First-principles data

At the HSE06 level, AuBaO2 [P6_3/mmc, #194] shows a highest O on-site moment magnitude within atom-centered spheres of 0.31 μ_B and a highest Au on-site moment magnitude within atom-centered spheres of 0.27 μ_B. According to HSE06, Ba2Fe2O5 (dibarium ferrite) [Imma, #74] has a highest Fe on-site moment magnitude within atom-centered spheres of 4.02 μ_B and a highest O on-site moment magnitude within atom-centered spheres of 0.11 μ_B. Experiment gives BaFeO2.5 (monoclinic vacancy-ordered perovskite, P21/c) an ordered moment of 4.2 μB (for Fe, 300 K, neutron powder diffraction). At the HSE06 level, Cs2LiMo3F12 [R-3m] shows a highest Mo on-site moment magnitude within atom-centered spheres of 1.68 μ_B. According to HSE06, DyH3NiO7S [Pnma, #62] (remark: 4f moments left out) has a highest Ni on-site moment magnitude within atom-centered spheres of 1.72 μ_B.